Simulation summary

Formula & Space group & System & Theory & Remark & Result & expt. \\
\hline
BaPbSn2O6 & I4mm & on the lattice of BaPbTi2O6 & revTPSS & doubtful & directional harmonic mean hole mass ⟨1/m$_{h}$*⟩⁻¹ 1.134 mₑ & - \\
Ag$_{3}$CuIn$_{8}$ & C222 & -2.4% axial strain along [100] at fixed cross-section & PBE & - & average DOS within approximately ±0.4 eV of the Fermi level 0.394 states/eV per atom; uniaxial stress σ (positive in tension) -1.547 GPa & - \\
HfZrTiSiO$_{8}$ & I$\bar{4}$m2 & (001) biaxial strain, ε = +1.6% & RPBE & - & calculated band gap 3.7 eV & - \\
Nb2 Re1 S6 & - & two-dimensional crystal & PBEsol & - & work function 5.7 eV & - \\
WReS$_{2}$Se$_{2}$ & P$\bar{6}$m2 & - & PBE+D3(BJ) & - & volume per atom 18 Å³ per atom & - \\
SbTe$_{4}$ & P4/mcc & - & PBEsol & - & volume per atom 31 Å³ per atom & - \\
ordered Sc$_{0.5}$Al$_{0.5}$N & C2/m & - & LDA & doubtful: it includes the strain energy of another functional's geometry & total energy with respect to the Cm-ordered phase -17.51 meV/atom & - \\
Ag4OS & P-43m & - & PBEsol & - & ρ 6.364 g/cm³; mean distance to the closest neighbouring atom 2.090 angstrom; unit-cell edge length a 5.002 angstrom; average distance from the Ag site to its first coordination shell 2.053 angstrom & - \\
ZrMoC$_{2}$ & R$\bar{3}$m & pressurized to 9 GPa & LDA & - & volume per atom 11 Å³ per atom & - \\
Cs2RuCl6 & #225 & - & PET-OMat-S (machine-learned potential) & - & longitudinal wave velocity of the polycrystalline aggregate 2.321 km/s; transverse elastic wave velocity in the polycrystal 1.326 km/s; Debye temperature Θ$_{D}$ from the average sound velocity 137.4 K & - \\
TiNbSi4 & I4/mmm & - & AM05 & - & volume per atom 16 Å³ per atom & - \\
Ti2Si3C3Sn2 & P3m1 & - & LDA & doubtful: it includes the strain energy of another functional's geometry & formation enthalpy 0.3 eV per atom & - \\
BaSe3 & P-421m & +1.5% biaxial strain in the (001) plane & vdW-DF-cx & - & volume per atom 28 Å³ per atom & unstrained BaSe3 (P-421m): volume 28.15 Å³/atom (diffraction) \\
CdBeSSe & P3m1 & - & PBE & - & electron effective mass 0.16 mₑ & - \\
HfZrNbN$_{3}$ & P3m1 & - & PBE & without LO-TO splitting & highest-frequency Γ mode without LO–TO splitting 524 cm⁻¹ & - \\
K2MgCrF7 & Imma & - & r2SCAN & - & net spin moment 0.3 μB/atom & - \\
ordered Sn$_{0.125}$Ge$_{0.875}$ & Cm & [010]–[100] shear strain: +2.25% & GFN1-xTB (tight binding) & - & average DOS within approximately ±0.2 eV of the Fermi level 0.028 states/eV per atom; strain energy 1.101 meV/atom; shearing stress (τ) 0.615 GPa & - \\
MnCoPd$_{3}$Fe$_{3}$ & P$\bar{4}$m2 & - & PBEsol & - & net spin moment 1.8 μB/atom & - \\
SrSnTi$_{2}$O$_{6}$ & P4mm & - & r2SCAN & doubtful & directional harmonic mean hole mass ⟨1/m$_{h}$*⟩⁻¹ 0.740 mₑ & - \\
NaAsSTe & Pmm2 & - & PET-OMAD-S (machine-learned potential) & - & formation enthalpy -0.3 eV per atom & - \\
ordered Sn$_{0.25}$Si$_{0.25}$Ge$_{0.5}$ & I$\bar{4}$2d & ε_[001] = +2%, uniaxial & GFN1-xTB (tight binding) & - & strain energy 2.030 meV/atom; uniaxial stress σ (positive in tension) 1.318 GPa & - \\
Li$_{4}$CoF$_{7}$ & F$\bar{4}$3m & (001) biaxial strain, ε = +0.75% & PET-OMat-S (machine-learned potential) & - & volume per atom 12 Å³ per atom & - \\
Zr3TiO8 & P-4m2 & - & PBEsol & - & volume per atom 11 Å³ per atom & - \\
WSiC$_{2}$ & P3m1 & - & WC & - & average DOS within approximately ±0.2 eV of the Fermi level 0.336 states/eV per atom & - \\